Computed values

crystal & symmetry & case & theory & result & experiment \\
\hline
TaWMo$_{4}$P$_{6}$ & P1 & P$_{Mo}^{0}$ center (site 3 of 4), 36-atom cell, from the pure elements & r²SCAN & E$_{f}$ 3.92 eV & - \\
Ga$_{3}$NP$_{2}$(100) surface & I$\bar{4}$m2 & 7.3 Å film & HSEsol & optical absorption of the free-standing film at λ = 589 nm 1.107 %; optical absorption of the free-standing film at λ = 193 nm 22.66 % & - \\
Zn$_{3}$Ta$_{2}$O$_{8}$ & C2/c & Pd$_{Ta}$ center, 1 in 4 & mBEEF & calculated largest eigenvalue gap in the neighborhood of the Fermi level 1.891 eV; calculated energy gap between occupied and unoccupied states 0.203 eV & undoped Zn3Ta2O8 (C2/c): band gap 4.5 eV (powder, UV-Vis diffuse reflectance) \\
MgZrRh & Pnma & - & r2SCAN+SOC & electronic density of states near the Fermi level (within about 0.4 eV) 0.592 states/eV per atom & - \\